Simulation summary

## trigonal Ag₆TeSe₅ (P3m1), (0001) in-plane biaxial strain of -3%
GGA-PBE results
lattice parameter a: 4.300 angstrom
lattice parameter c: 19.42 angstrom
calculated density: 6.246 g/cm³
⟨dNN⟩: 2.556 angstrom
distance from silver to the closest atom in its first coordination shell: 2.558 angstrom
d_max from Ag to its first coordination shell: 2.761 angstrom

## InAlSb2 (P3m1), -1.5% biaxial strain in the (0001) plane
WC results
harmonic average of the effective mass of holes over crystal directions: 0.100 m₀

## orthorhombic ordered Hf₀.₇₅Zr₀.₂₅O₂ (Amm2), -1.6% [010] uniaxial strain
GGA-PBEsol results
d_max from Zr to its first coordination shell: 2.084 angstrom
mean transverse strain ε_trans: 0.568 %

## paraelectric LiTaO₃, external pressure of 16 GPa
AM05 results
harmonic average of the effective mass of holes over crystal directions: 0.690 m₀

## trigonal ordered Ba₀.₅Ca₀.₅ReH₉ (P3̄m1), +3.6% [0001] uniaxial strain
WC results
calculated band gap: 3.47 eV

## InAl2SbAs2 (Imm2)
HSE06@PBE results
calculated band gap: 0.91 eV

## rhombohedral Al₄Zr₂C₅ (R3̄m)
r²SCAN results
lattice parameter a: 3.341 angstrom
lattice parameter c: 41.00 angstrom
calculated density: 4.405 g/cm³
⟨dNN⟩: 2.090 angstrom
distance from aluminum to the closest atom in its first coordination shell: 1.936 angstrom
d_max from Al to its first coordination shell: 2.158 angstrom

## 6H-SiC, P63mc before relaxation
SevenNet-l3i5+D3(BJ) (machine-learned potential) results
V/N: 10.3 A^3/atom
measured: volume 10.36 Å³/atom (6-layer polytype, diffraction)

## Fe2Ni (Fd-3m)
PW91 results
D(E) averaged from about 0.2 eV below to about 0.2 eV above EF: 0.827 states/eV per atom
spin polarization around the Fermi energy: -24.56 %
largest atomic spin magnetic moment: 2.214 Bohr magnetons
energy relative to the I4/mmm phase: 210.5 meV per atom

## monoclinic ordered GeS₀.₅Te₀.₅ (Pm), (001) in-plane biaxial strain of +1%
GGA-PBEsol results
elastic strain energy: 1.421 meV per atom
average in-plane normal stress (+ tensile, − compressive): 1.039 GPa

## monoclinic SiBr₃ (C2/m), [100]–[010] shear strain: +1.12%
CHGNet 0.3.0+D3(BJ) (machine-learned potential) results
remark: without LO-TO splitting
highest Γ-point phonon frequency: 433 cm-1

## trigonal LiAg₂H₆ (P321), (101̄0) in-plane biaxial strain of -1.5%
GGA-PBEsol results
lattice parameter c: 4.256 angstrom
calculated density: 4.842 g/cm³
⟨dNN⟩: 1.818 angstrom
distance from hydrogen to the closest atom in its first coordination shell: 1.797 angstrom
d_max from H to its first coordination shell: 1.976 angstrom
ε⊥ (normal to the (101̄0) plane): 1.063 %

## trigonal ordered ZnSe₀.₅S₀.₅ (P3m1), P3m1 atomic arrangement with 38% mixed pairs
HSE06@PBE results
calculated band gap: 2.54 eV

## face-centered cubic Ag
GGA-PBE results
Fermi velocity averaged over the Fermi surface: 13.88 10⁵ m/s
Hill-averaged shear modulus GH: 27.57 GPa
Hill-averaged Young's modulus: 75.19 GPa
C11: 111.6 GPa
C12: 81.95 GPa
C44: 41.72 GPa
measured: shear modulus 28 GPa (single crystal), Young's modulus 75 GPa (293 K), C11 119 GPa (single crystal), C12 93.4 GPa (single crystal, 293 K), C44 46.1 GPa

## AlBNP (Pmm2)
HSE06 results
calculated band gap: 0.75 eV

## chalcopyrite AgGaS2 (I-42d)
LDA results
V/N: 20.5 A^3/atom
measured: volume 21.15 Å³/atom (diffraction)

## hexagonal CdS (P6₃/mmc)
PBEsol+D3(BJ) results
remark: doubtful: it includes the strain energy of another functional's geometry
total energy per atom referenced to the wurtzite (B4) structure: 34.48 meV per atom

## trigonal TiSn₃S₂Se₆ (P3m1)
r²SCAN results
remark: doubtful: it includes the strain energy of another functional's geometry
ΔHf: -0.64 eV atom⁻¹

## rhombohedral ordered Mg₀.₂Zn₀.₈O (R3m)
GGA-PBE results
harmonic average of the effective mass of holes over crystal directions: 0.554 m₀

## Pb3Ge5 (Cm)
PET-OMAD-S (machine-learned potential) results
ΔHf: 0.25 eV atom⁻¹

## Pb2SeTe (P3m1)
MACE-MPA-0 (machine-learned potential) results
remark: without LO-TO splitting
highest Γ-point phonon frequency: 110 cm-1

## WC (P63mc)
LDA results
D(E) averaged from about 0.2 eV below to about 0.2 eV above EF: 0.243 states/eV per atom
Fermi velocity averaged over the Fermi surface: 3.473 10⁵ m/s

## trigonal ZrNb₂MoN₄ (P3̄m1), (112̄0) in-plane biaxial strain of +2%
PET-OMAD-S (machine-learned potential) results
V/N: 11.1 A^3/atom

## rutile GeO2 (P42/mnm), -0.75% uniaxial strain along [001]
HSE06@PBE results
calculated band gap: 3.51 eV
measured: unstrained GeO2 (rutile, P42/mnm): band gap 4.6 eV